DFT results

We ran rigid-ion Morse (force field) on monoclinic ordered Mg0.5Zn0.5O in No. 8 (uniaxial strain ε = +1.5% along [010]) and found that its strain-induced change in total energy is 0.689 meV/atom and its axial stress under uniaxial loading (tensile positive) is 1.209 GPa.
When YGa3N4 in Pm-3m is calculated with SevenNet-0 (machine-learned potential), the cell volume per atom is 11.4 A^3/atom.
When tetragonal TiRb3F7 in No. 127 (in the Cs3TiF7 lattice) is calculated with PW91+SOC, the calculated VBM–CBM gap is 3.21 eV.
When cubic TiFeLaSrO6 in No. 216 is calculated with DFT-r2SCAN, the cell volume per atom is 12.0 A^3/atom.
As measured, HfO2 (P21/c) has a volume of 11.53 Å³/atom (diffraction). When rutile hafnium oxide is calculated with DFT-PBE, the cell volume per atom is 12.5 A^3/atom.
In experiments on NiSi (Pnma), the volume is 12.09 Å³/atom (diffraction). When MnP-type NiSi in Pnma is calculated with DFT-PBEsol, the cell volume per atom is 11.8 A^3/atom.
We ran DFT-r2SCAN on an ultrathin sheet of antimony telluride and found that its EA is 4.22 eV.
When monoclinic CuSbBr4 in No. 10 is calculated with DFT (LDA), the bulk modulus is 35 GPa.
When orthorhombic NbScCa2O6 in No. 25 is calculated with MACE-MPA-0 (machine-learned potential), the lowest zone-center optical phonon frequency (negative if imaginary) is 57.23 cm⁻¹.
When hexagonal iron monoantimonide in No. 194 is calculated with DFT-PBEsol, the cell volume per atom is 16.7 A^3/atom.
We ran DFT-PBEsol on orthorhombic gallium vanadate in No. 65 (at p = 5 GPa) and found that its cell volume per atom is 9.6 A^3/atom.
We ran DFT (LDA) on tetragonal SnHfSi2O8 in No. 119 (in the HfGeSi2O8 lattice) and found that its calculated min. direct gap is 3.123 eV.
When tetragonal Al2YLaO6 in No. 123 is calculated with DFT-PBEsol (remark: without LO-TO splitting), the maximum zone-center phonon frequency (no LO-TO splitting) is 802 cm⁻¹.
We ran MACE-MPA-0 (machine-learned potential) on La2YAlO6 in P4/mmm and found that its lowest zone-center optical phonon frequency (negative if imaginary) is -254.4 cm⁻¹.
When trigonal GeSi11 in No. 156 is calculated with SevenNet-l3i5 (machine-learned potential) (remark: without LO-TO splitting), the maximum zone-center phonon frequency (no LO-TO splitting) is 437 cm⁻¹.
When VMoSTe3 in P3m1 (on the lattice of WMoSTe3) is calculated with HSEsol, the total magnetic moment per atom is 0.17 μB per atom.
We ran vdW-DF-cx on rhombohedral SrCa2P2O8 in No. 166 (uniaxial strain ε = +3.6% along [0001]) and found that its calculated min. direct gap is 5.393 eV.
When rhombohedral FeKP3O9 in No. 146 is calculated with PBE+U, the largest local magnetic moment (spin contribution) is 3.770 μB.
We ran DFT (LDA) on monoclinic ordered Sn0.125Si0.875 in No. 6 (biaxial ε∥ = +1.5%, (100) plane) and found that its cell volume per atom is 21.5 A^3/atom.
When monoclinic SnGe3S2Se2 in No. 6 (uniaxial strain ε = +1.2% along [010]) is calculated with PBEsol0, the calculated min. direct gap is 2.113 eV.
We ran HSE06@PBE on trigonal In4TeSeS2 in No. 156 and found that its calculated min. direct gap is 0.691 eV.
When InGaAlP3 in P3m1 is calculated with DFT-r2SCAN, the cell volume per atom is 22.1 A^3/atom.
When unstrained PdCo (alloy, Fm-3m) is measured, the ordered moment is 2 μB (for Co, neutron diffuse scattering). We ran DFT-PBE on rhombohedral PdCo in No. 166 (in the CoCu lattice) and found that its density of states within about 0.2 eV of the Fermi energy is 0.892 states/eV per atom, its average vF is 4.245 10⁵ m/s, its spin polarisation near the Fermi level is -64.53 % and its largest local magnetic moment (spin contribution) is 1.773 μB.
When cubic InMo4Se8 in No. 216 (under uniaxial strain of +3% in the [110] direction, other dimensions fixed) is calculated with DFT-PBEsol (remark: doubtful: the cells may differ in a second way, such as a distortion that only some of them made, so their differences needn't come from the stated change), the total magnetic moment per atom is 0.07 μB per atom.